Compound  Space group  Case  Functional  Result  lab value
WBa$_{2}$O$_{5}$  Pnma  -  TASK  theoretical largest spacing between adjacent energy levels near the Fermi level 3.751 eV; theoretical energy gap between occupied and unoccupied states 3.751 eV  band gap 3.9 eV (powder, UV-vis diffuse reflectance)
Ga$_{3}$MgCa$_{4}$  P4/mmm  neutral Ga monovacancy (site 2 of 3), relative to the pure elements, supercell of 32 atoms  PBEsol  ΔE$_{f}$ 1.56 eV  -
Li2MgIn  Fm-3m  Cu substituting for Li, 1 in 16  PBEsol  near-Fermi-level density of states (DOS, window half-width ≈ 0.4 eV) 0.284 states/eV per atom  -
In$_{2}$Mg$_{2}$Ca$_{2}$Ba  R$\bar{3}$m  Sn-on-In substitution, sublattice concentration 1/8  r2SCAN+SOC  energy of substitution -0.70 eV  -
RbK3Au2Sb2  Pm  neutral Rb vacancy, 32-atom cell  PBEsol  mean outward NN displacement Δr around the defect -0.057 angstrom; maximum atomic displacement in the host lattice 0.606 angstrom  -
TaMo4  I4/mmm  W substituting for Mo (8-fold site), 1 in 20  HSEsol  near-Fermi-level density of states (DOS, window half-width ≈ 0.4 eV) 0.340 states/eV per atom  -
KAcCl4  P4/mmm  Ba substituting for K, 1 in 4  r²SCAN  energy of substitution 0.48 eV  -
TaZr$_{2}$Se$_{6}$  R$\bar{3}$  -  vdW-DF2  ΔH$_{f}$ -1.14 eV per atom  -
GaBNP  -  neutral N monovacancy in a sheet, relative to the pure elements, supercell of 32 atoms  MACE-MPA-0 (machine-learned potential)  ΔE$_{f}$ 1.93 eV  -
Cu$_{2}$Yb  I4$_{1}$/amd  -  PBEsol  near-Fermi-level density of states (DOS, window half-width ≈ 0.4 eV) 0.499 states/eV per atom  -
Cd$_{3}$BeS$_{2}$Te$_{2}$ (11$\bar{2}$0)  R3m  film 10.5 angstroms in thickness  r²SCAN  surface energy 0.27 J/m^2  -
UIr3  Pm-3m  -  r2SCAN+SOC  near-Fermi-level density of states (DOS, window half-width ≈ 0.2 eV) 1.167 states/eV per atom; average Fermi velocity 2.125 10⁵ m/s  -
Ga$_{5}$Cu$_{2}$Ba (010)  Immm  film 14.2 angstroms in thickness  r²SCAN  near-Fermi-level density of states (DOS, window half-width ≈ 0.2 eV) 0.286 states/eV per atom  -
MgVO3  Cmcm  -  LDA  theoretical largest spacing between adjacent energy levels near the Fermi level 2.491 eV; theoretical energy gap between occupied and unoccupied states 0.599 eV  -
Sn2HgS3  I4/mmm  (100) surface, 8.1 Å film  PBEsol  surface energy 0.22 J/m^2  -
PbMgSe$_{2}$ (11$\bar{2}$0)  R3m  film 12.0 angstroms in thickness  LDA  ionization potential (IP) 5.02 eV  -